DFT-r2SCAN predicts that L21 Co$_2$FeAl (biaxial ε$_∥$ = -2%, (001) plane) has a density of states within about 0.2 eV of the Fermi level of 0.259 states/eV per atom, a mean Fermi velocity of 6.342 10⁵ m/s, a spin polarisation near the Fermi level of 43.68 %, a largest spin moment on one atom of 2.931 μB, an energy relative to the unstrained cell of 8.475 meV/atom and a mean in-plane stress, positive in tension of -6.115 GPa. Experimentally, CoFe0.5Al0.5 (Pm-3m) has an ordered moment of 2.68 μB (film, 10 nm, for Fe, 300 K, XMCD sum rules).
SevenNet-0 (machine-learned potential) predicts that Ta$_3$V$_2$N$_5$ in P$\bar{6}$m2 (remark: without LO-TO splitting) has a highest zone-center phonon of 567 cm-1.
DFT (LDA) gives Y$_2$Zn$_6$Mg in P$\bar{3}$m1 a density of states within about 0.2 eV of the Fermi level of 0.705 states/eV per atom.
r²SCAN+D3(BJ) predicts that F in Fmmm (P = 3 GPa) (remark: doubtful: two programs disagree under rVV10) has a volume of 11.8 Å³/atom.
PET-MAD-S 1.6 (machine-learned potential) predicts that NbRuGe in P-6m2 (remark: without LO-TO splitting) has a highest zone-center phonon of 243 cm-1.
DFT-PBEsol gives chalcopyrite CdSiAs2 in I-42d (+3% shear strain between [110] and [001]) (remark: without LO-TO splitting) a highest zone-center phonon of 382 cm-1.
DFT-HSE06 gives L10 VPt (+4.5% biaxial strain in (100), no Poisson relaxation) a calculated band gap of 0.00 eV.
DFT-HSE06 gives CdHg$_3$ZnS$_5$ in R3m (P = 1.5 GPa) a volume of 24.1 Å³/atom.